TiNiGeSi in Pmn21 by DFT-PBEsol => ΔEf -0.49 eV/atom
GaP by MS2 (remark: doubtful: it includes the strain energy of another functional's geometry) => ΔEf -0.40 eV/atom; vs experimental value: formation enthalpy = -24.4 kcal/mol (sphalerite, 298 K, dissociation pressure)
MoAlB MAB phase in #63 by DFT (LDA) (remark: doubtful: it includes the strain energy of another functional's geometry) => ΔEf -0.48 eV/atom; vs experimental value: formation enthalpy = -132 kJ/mol, or -0.456 eV/atom (layered orthorhombic MoAlB, ceramic, 298 K, thermal analysis and calorimetry with literature data for MoB and Al)
Ba2SrTi3O9 in #6 by MACE-MPA-0 (machine-learned potential) => ΔEf -3.25 eV/atom
Ag2As2S3Se3 in #8 by PET-OMat-S (machine-learned potential) => ΔEf 0.01 eV/atom
Li2TaNbO6 in #146 by MACE-MPA-0 (machine-learned potential) => ΔEf -2.76 eV/atom
Hf2ZrSeS5, 2D sheet by DFT-PBE (remark: doubtful: it includes the strain energy of another functional's geometry) => ΔEf -1.53 eV/atom
Ti2CrN3 in Immm by DFT-PBEsol => ΔEf -1.50 eV/atom
Al3As2PO12 in C2 by DFT-PBE (remark: doubtful: it includes the strain energy of another functional's geometry) => ΔEf -2.12 eV/atom
ZrNbZn2 in Amm2 by optB88-vdW (remark: doubtful: it includes the strain energy of another functional's geometry) => ΔEf -0.06 eV/atom
SiGeO4 in Cmmm by SevenNet-0 (machine-learned potential) => ΔEf -2.13 eV/atom
GeSb2Se2Te2 in R3m, sheet, 1 layer by rev-vdW-DF2 => ΔEf -0.13 eV/atom
CdHgZnTe3 in #44 by DFT-PBE => ΔEf -0.35 eV/atom
InZnSiN3 in #9 by revPBE => ΔEf -0.47 eV/atom
TaNbCP in #187 by DFT-PBEsol => ΔEf -0.12 eV/atom
Ni2AuSn in #225 by DFT-PBE => ΔEf -0.12 eV/atom
WTiRu2O8 in #35 by DFT (r2SCAN) (remark: doubtful: it includes the strain energy of another functional's geometry) => ΔEf -2.01 eV/atom
GeSi3C4 in #8 by DFT-PBE => ΔEf 0.44 eV/atom
HfTaNbC3 in #44 by PET-OMAD-S (machine-learned potential) => ΔEf -0.81 eV/atom
HfTeS2 in #11 by DFT-PBE (remark: doubtful: it includes the strain energy of another functional's geometry) => ΔEf -1.07 eV/atom
Pb6ZnSnSe3Te5 in #38 by DFT-PBEsol => ΔEf -0.37 eV/atom
hexagonal Pt2Si by vdW-DF2 (remark: doubtful: it includes the strain energy of another functional's geometry) => ΔEf -0.28 eV/atom; vs experimental value: Pt2Si (I4/mmm): formation enthalpy = -213.4 kJ/mol
Hf2ZrSe5Te in #8, 2D sheet, 1-layer-thick film by PBE+D3(BJ) => ΔEf -1.14 eV/atom
Nb2SC MAX phase by DFT-PBEsol => ΔEf -0.95 eV/atom
CoP2 in #14 by DFT-PBE => ΔEf -0.57 eV/atom
Hf2TiC3 in #71 by DFT-PBE (remark: doubtful: it includes the strain energy of another functional's geometry) => ΔEf -0.92 eV/atom
Sn3S4Se2 in #8, 2D sheet, 1-layer-thick film by PBE+D3(BJ) => ΔEf -0.38 eV/atom
VCoNiSi3 in R3m by PET-OMat-S (machine-learned potential) => ΔEf -0.41 eV/atom
HgSnN2 in #156 by DFT (LDA) (remark: doubtful: it includes the strain energy of another functional's geometry) => ΔEf 0.44 eV/atom
GeSc2Se2Te2 in #44 by optB88-vdW => ΔEf -1.03 eV/atom
CaSn3SeS3 in #123 by DFT-PBEsol => ΔEf -0.88 eV/atom
Zr3GeO8 in I-42m by MACE-MPA-0 (machine-learned potential) => ΔEf -3.10 eV/atom